DFT results

Task: estimate the HSE06 hybrid DFT result for KLi2Sb [Pmmn].
Answer: theoretical direct band gap 1.463 eV and hole eff. mass (directional harmonic avg.) 0.366 m₀

Task: estimate the r2SCAN meta-GGA result for wurtzite-derived Zn2PN3 (+2% biaxial strain in the (010) plane, other dimensions held).
Answer: theoretical direct band gap 3.608 eV

Q: What does r2SCAN meta-GGA give for orthorhombic Ca2Pd4SiGeBi2 [Amm2] (remark: without LO-TO splitting)?
A: The highest phonon wavenumber at q = 0 (without LO–TO splitting) is 315 cm⁻¹.

Q: What does HSE06 hybrid DFT give for NiWO4 [P2/c] (-3% biaxial strain in the (100) plane) (remark: not the ground state)?
A: The unit cell dimension a is 4.758 Å, the b lattice parameter is 5.502 Å, the c is 4.755 Å, the mass per unit volume is 8.178 g/cm³, the ⟨dNN⟩ is 1.859 Å and the shortest W–X distance (X in the first shell) is 1.786 Å.
In the lab, NiWO4 (monoclinic wolframite, P2/c) shows a = 4.599, c = 4.907 Å (diffraction, on the paper's own axes).

Q: What does DFT (PBEsol) give for rhombohedral KNbO3?
A: The theoretical electronic band gap is 2.2 eV.

Task: estimate the DFT (PBEsol) result for hexagonal Ti3IrGa5 [P-62m].
Answer: electronic DOS in a window of about ±0.2 eV centered on the Fermi energy 0.689 states/eV per atom, Hill shear modulus 63.64 GPa, Young's modulus (Voigt–Reuss–Hill average) 165.4 GPa, elastic stiffness c11 198.7 GPa, elastic stiffness c12 91.46 GPa and elastic stiffness c13 113.3 GPa

Task: estimate the PET-OMAD-S (machine-learned potential) result for orthorhombic BaCaPd2Al4 [Amm2].
Answer: incompressibility 53 GPa

Q: What does HSE06 hybrid DFT give for tetragonal BaCa4Cd [P4/mmm] (+1.5% biaxial strain in the (001) plane) (remark: without LO-TO splitting)?
A: The highest phonon wavenumber at q = 0 (without LO–TO splitting) is 166 cm⁻¹.